Simulation summary

We ran r2SCAN+rVV10 and r2SCAN on BeMgTe<sub>2</sub> in Pmn2<sub>1</sub>, #31 and found that its elastic constant (C44) is 30.4 GPa, its elastic constant (C55) is 28.2 GPa and its elastic constant (C66) is 14.1 GPa. We ran r2SCAN + spin-orbit coupling on positive charge carriers (holes) in SnGa<sub>4</sub>Sb<sub>2</sub>Te in I-42m, #121 (remark: The undoped crystal's own electrons and holes change the coefficient by 10 μV/K or more up to 10¹⁸ per cm³ at 600 K and up to 10¹⁹ at 900 K, and the second set's often at heavier doping and lower temperature too. Those values, of which some even have their sign reversed, hang on the gap, and on giving electrons and holes the same relaxation time. r2SCAN usually makes a gap too narrow. HSE06 gives these bands a gap of 0.63 eV) and found that its highest power factor over relaxation time (300 K) is 4.9 ×10¹⁰ W/(m K² s), its highest power factor over relaxation time (600 K) is 18 ×10¹⁰ W/(m K² s) and its highest power factor over relaxation time (900 K) is 37 ×10¹⁰ W/(m K² s). When Hf<sub>3</sub>GeO<sub>8</sub> in P-43m, #215 (600 K) is calculated with r2SCAN, the frequency below which heat is carried (50%) is 64 cm-1 and the frequency below which heat is carried (90%) is 313 cm-1. Experiment gives GaFeCo2 (Fm-3m) a volume of 11.80 Å³/atom (diffraction). We ran r2SCAN on GaFeCo<sub>2</sub> in Fm-3m, #225 and found that its zero point swelling is 0.53 % of volume, its volume at 300 K is 11.53 Å³/atom, its density at 300 K is 8.77 g/cm³, its static bulk modulus is 197 GPa, its bulk modulus at 0 K is 192 GPa and its bulk modulus at 300 K is 187 GPa. We ran HSE06 + spin-orbit coupling on positive charge carriers (holes) in RuBr<sub>3</sub> in Pmmn, #59 and found that its Seebeck coefficient at 900 K (doping 1e+18 per cm³) is -170 μV/K, its Seebeck coefficient at 900 K (doping 1e+19 per cm³) is 567 μV/K, its Seebeck coefficient at 900 K (doping 1e+20 per cm³) is 438 μV/K and its Seebeck coefficient at 900 K (doping 1e+21 per cm³) is 239 μV/K. When layered RhLiO<sub>2</sub> in R-3m, #166 is calculated with r2SCAN + spin-orbit coupling, the undoped Seebeck coefficient with scattering by density of states (900 K) is -984 μV/K. When NiMgCaH<sub>4</sub> in P2<sub>1</sub>3, #198 is calculated with r2SCAN, the highest phonon frequency is 1670 cm-1, the mean phonon frequency is 650 cm-1, the Debye temperature of the mean phonon frequency is 1247 K, the widest phonon gap is 672 cm-1, the zero point energy is 120.9 meV/atom and the isochoric specific heat at 298 K is 0.782 J/(g K). We ran r2SCAN on HgMgSi<sub>2</sub>P<sub>4</sub> in I-4, #82 and found that its highest polar longitudinal frequency is 507 cm-1. We ran r2SCAN on Sn<sub>3</sub>Ti<sub>2</sub>O<sub>10</sub> in Cmm2, #35 and found that its mean longitudinal polar phonon is 63 meV. When AuTe2Cl in Cmcm is calculated with r2SCAN + spin-orbit coupling (remark: The undoped crystal's own electrons and holes change the coefficient by 10 μV/K or more up to 10²⁰ per cm³ at 300 K, up to 10²⁰ at 600 K and up to 10²⁰ at 900 K, and the second set's often at heavier doping and lower temperature too. Those values, of which some even have their sign reversed, hang on the overlap, and on giving electrons and holes the same relaxation time. r2SCAN can close a real gap. HSE06 gives these bands no gap), the undoped conductivity over relaxation time (300 K) is 26 ×10¹⁸ per Ω m s, the undoped conductivity over relaxation time (600 K) is 29 ×10¹⁸ per Ω m s and the undoped conductivity over relaxation time (900 K) is 34 ×10¹⁸ per Ω m s. When Be<sub>3</sub>ZnSe<sub>4</sub> in P-43m, #215 is calculated with r2SCAN (remark: signs depend on the cell's orientation), the second-harmonic coefficient (d14) is 6.18 pm/V. When LuBiO2 in R-3m is calculated with HSE06 + spin-orbit coupling, the undoped Seebeck coefficient (300 K) is 0 μV/K, the undoped Seebeck coefficient (600 K) is -1 μV/K and the undoped Seebeck coefficient (900 K) is -2 μV/K.